Computed values

When Cu6AuSn (P-6m2) is calculated with r²SCAN, the ΔHf is 0.00 eV/atom.
We ran rMS-RPBEl on hcp nickel (No. 194) (applied [0001]–[1-100] shear of +1.5%) and found that its density of electronic states g(E) within roughly 0.2 eV on either side of the Fermi level is 1.202 states/eV per atom, its average electron speed at the Fermi level is 3.304 10⁵ m/s, its spin polarisation near the Fermi level is -73.22 %, its maximum local spin moment is 0.714 Bohr magnetons, its strain energy per atom is 0.541 meV per atom and its σ_shear is 1.093 GPa. Experimentally, unstrained Ni (Fm-3m) has an ordered moment of 0.62 μB (for Ni, neutron scattering).